| Compound | Symmetry | Case | Theory | Remark | Highest phonon wavenumber at q = 0 (without LO–TO splitting) [cm-1] | measured |
|---|---|---|---|---|---|---|
| TaIrPdNi | I-4m2 | - | MACE-MPA-0 (machine-learned potential) | without LO-TO splitting | 191 | - |
| CrYF6 | R-3, no. 148 | - | HSE06 | without LO-TO splitting | 649 | - |
| tetragonal TiBaO3 | P4mm, no. 99 | under biaxial strain of -0.8% in the (110) plane | PBEsol | without LO-TO splitting | 512 | unstrained TiBaO3 (tetragonal perovskite, P4mm): highest zone-centre phonon = 520 cm⁻¹ (powder, 300 K, Raman spectroscopy) |
| InKCs2Br4 | P2/m, no. 10 | at p = 1.5 GPa | r2SCAN | without LO-TO splitting | 133 | - |
| C2F4 | P21/c, no. 14 | - | HSE06+D3 | without LO-TO splitting | 1949 | - |
| CdAs2 | I4122, no. 98 | -2.25% [110] uniaxial strain | LDA | without LO-TO splitting | 259 | - |
| MnW3 | Cmmm, no. 65 | - | HSE06 | doubtful; without LO-TO splitting | 247 | - |
| GaB2P2Sb | P3m1, no. 156 | - | HSE06 | without LO-TO splitting | 737 | - |
| PdAuAgIn | I-4m2 | - | PET-OMat-S (machine-learned potential) | without LO-TO splitting | 151 | - |
| Zn3HgS3Te | P3m1, no. 156 | - | PBEsol | without LO-TO splitting | 328 | - |
| HgCdMg2Te4 | Pm, no. 6 | - | HSE06 | without LO-TO splitting | 265 | - |
| LaLi2InO4 | P-3m1 | - | SevenNet-0 (machine-learned potential) | without LO-TO splitting | 811 | - |
| CuAuCa2P2 | P-6m2, no. 187 | under biaxial strain of +1% in the (10-10) plane | PBEsol | without LO-TO splitting | 304 | - |
| YLa2O3 | P-3m1, no. 164 | (0001) plane strained biaxially by +2.4%, remaining dimensions unchanged | HSE06 | without LO-TO splitting | 362 | - |
| Mn5Si | Cmmm, no. 65 | at p = 6 GPa | PET-OMat-S (machine-learned potential) | without LO-TO splitting | 391 | - |
| YScIn2N4 | P4/mmm | +3.6% biaxial strain in the (001) plane, other dimensions held | PET-OMAD-S (machine-learned potential) | without LO-TO splitting | 493 | - |
| β-MoZnO4 | - | +1.5% [001] uniaxial strain | LC-ωPBE | without LO-TO splitting | 965 | unstrained MoZnO4 (P2/c): highest zone-centre phonon = 878 cm⁻¹ (powder, FT-Raman) |
| rock-salt TiC | Fm-3m, no. 225 | -1.5% [001] uniaxial strain | LDA | without LO-TO splitting | 596 | - |
| HgK2SiS3Se | Cm, no. 8 | - | r2SCAN | without LO-TO splitting | 520 | - |
| HfS2 | Pbca | - | r2SCAN | without LO-TO splitting | 398 | HfS2 (1T, P-3m1): highest zone-centre phonon = 337.4 cm⁻¹ (single crystal, 300 K, Raman scattering) |
| AlV2 | Cmcm, no. 63 | under biaxial strain of +3% in the (010) plane | PET-MAD-S 1.6 (machine-learned potential) | without LO-TO splitting | 387 | - |
| CsMg4P2As | P4/mmm | - | SevenNet-0+D3(BJ) (machine-learned potential) | without LO-TO splitting | 323 | - |
| Bi2Ca3Ba3SbH3 | R32, no. 155 | - | r2SCAN | without LO-TO splitting | 771 | - |
| PbLi2Br4 | C2/m, no. 12 | - | PET-MAD-S 1.6 (machine-learned potential) | without LO-TO splitting | 342 | - |